DFT results

NiPdCoMn [No. 47], -3% biaxial strain in the (100) plane; GGA-PBE; density of states N(E) averaged over approximately EF ± 0.2 eV 1.062 states/eV per atom; avg. Fermi velocity vF 2.662 10⁵ m/s; largest local spin magnetic moment μ_spin 3.334 μB; strain energy per atom 15.28 meV atom⁻¹; mean in-plane stress (negative in compression) -6.594 GPa
body-centered cubic K; revPBE; mean atomic volume 79 Å^3/atom; vs measured: volume 72.23 Å³/atom (78 K, diffraction)
CaAl2Ge2 [P-3m1]; GGA-PBEsol; calculated density 3.732 g cm⁻³; avg. NN distance rNN 2.636 angstrom; lattice parameter a 4.176 angstrom; c 7.050 angstrom; ⟨d⟩ from the Ca site to its 6 NNs 3.014 angstrom; vs measured: a = 4.175, c = 7.173 Å (powder, X-ray diffraction)
ordered AlAs0.25Sb0.75 [No. 8], at 0.5 GPa; r²SCAN; lattice parameter a 14.16 angstrom; lattice parameter b 4.274 angstrom; c 7.397 angstrom; calculated density 4.130 g cm⁻³; avg. NN distance rNN 2.565 angstrom; ⟨d⟩ from the Al site to its 4 NNs 2.618 angstrom
AlGaO3 [No. 167]; MACE-MPA-0 (machine-learned potential); lowest Γ-point phonon frequency excluding acoustic modes (imaginary reported as negative) -166.2 cm-1
CdPbTe2 [No. 140], at 1.5 GPa; HSE06@PBE; calculated smallest valence-to-conduction band gap at the same k-point 0.806 eV
PbSnSSe [Amm2], -3% uniaxial strain along [100]; GLLB-SC; calculated smallest valence-to-conduction band gap at the same k-point 1.276 eV
rock-salt InAs [Fm-3m]; GGA-PBEsol; density of states N(E) averaged over approximately EF ± 0.2 eV 0.556 states/eV per atom; avg. Fermi velocity vF 8.501 10⁵ m/s; shear modulus (VRH average) 30.40 GPa; modulus of elasticity (Hill average) 80.06 GPa; elastic stiffness coefficient c11 156.6 GPa; elastic stiffness coefficient c12 30.89 GPa; vs measured: InAs (F-43m): shear modulus 29.5 GPa (isotropic average of measured elastic constants), Young's modulus 74 GPa
Lu2SbBi [R-3m], on the lattice of La2SbBi; GGA-PBEsol; avg. NN distance rNN 3.237 angstrom; ⟨d⟩ from the Lu site to its 6 NNs 3.251 angstrom
ZnGeBr6, 2D form; DFT-LDA; average in-plane Young's modulus Y2D 25.99 N/m
matlockite-type BaFCl [No. 129]; r²SCAN; lattice parameter a 4.400 angstrom; calculated density 4.551 g cm⁻³; avg. NN distance rNN 2.839 angstrom; vs measured: a = 4.416, c = 7.248 Å (diffraction), density 4.51 g/cm³ (tetragonal, 291 K)
Al2BiLaO6 [No. 123]; MACE-MPA-0 (machine-learned potential) (remark: without LO-TO splitting); top zone-centre optical mode 650 cm-1
Pb4AsTe2Br [P1], P1 order; DFT-LDA (remark: doubtful: it includes the strain energy of another functional's geometry); formation energy from the elements -0.4 eV atom⁻¹
ordered NbSSe0.5Te0.5 [No. 156]; DFT-LDA; density of states N(E) averaged over approximately EF ± 0.2 eV 1.045 states/eV per atom
ordered SnS1.5Te0.5 [No. 5], at 0.5 GPa; GGA-PBEsol; mean atomic volume 29 Å^3/atom
MgGeN2 [No. 166], +2% biaxial strain in the (0001) plane, other dimensions held; MACE-MPA-0+D3(BJ) (machine-learned potential) (remark: without LO-TO splitting); top zone-centre optical mode 609 cm-1
AlGa2ScO6 [No. 8], -1.5% biaxial strain in the (100) plane; LAK; effective mass of electrons 0.37 m_0
ordered BiIn0.5Ga0.5O3 [No. 164]; DFT-LDA (remark: doubtful); density of states N(E) averaged over approximately EF ± 0.2 eV 0.041 states/eV per atom
β-quartz GeO2; r²SCAN; formation energy from the elements -1.7 eV atom⁻¹; vs measured: GeO2 (phase not stated): formation enthalpy -554.8 kJ/mol (298 K)
Ga2GeSiO7 [Cm]; HSE06@PBE; calculated bandgap 4.6 eV
SnSSe, sheet; HSE06@PBE; conduction band minimum below the vacuum level 5.0 eV
TiS2 [P-3m1], +2.4% uniaxial strain along [1-100], other dimensions held; GFN1-xTB (tight binding) (remark: doubtful: it relaxed to a cell whose proportions differ from the given one's by over 8%); calculated bandgap 0.0 eV; vs measured: unstrained TiS2 (P-3m1): band gap 0.2 eV (approximate, degenerate semiconductor)
SnNa4S4 [No. 114], +2% uniaxial strain along [110], other dimensions held; GGA-PBE; avg. NN distance rNN 2.607 angstrom; shortest S–neighbor distance in the first coordination shell 2.431 angstrom; longest S–X distance (X = first-shell neighbor) 2.431 angstrom
ordered Mg0.5Hg0.5Cl2, 2D form; GGA-PBE; E_vac − E_VBM 7.5 eV
NbGe2 [No. 139]; PET-OMAD-S (machine-learned potential); mean atomic volume 16 Å^3/atom
TaScO4 [No. 30]; r²SCAN; effective mass of electrons 1.52 m_0
MnOTe [No. 44]; GGA-PBEsol; total magnetic moment per atom 0.0 μ_B/atom
SnIn2Bi3Au3 [No. 156]; SevenNet-0 (machine-learned potential); formation energy from the elements -0.1 eV atom⁻¹
Ni2PtFe [No. 25], -3% biaxial strain in the (001) plane; GGA-PBE; longest Fe–X distance (X = first-shell neighbor) 2.730 angstrom; out-of-plane strain ε⊥ for the (001) orientation 3.433 %
InYN2 [No. 156]; GGA-PBEsol; formation energy from the elements -0.9 eV atom⁻¹
CdAg2Ge [Fm-3m]; PW91; mean atomic volume 19 Å^3/atom
ordered Ba0.5Sr0.5WO3 [No. 225]; GGA-PBEsol; mean atomic volume 13 Å^3/atom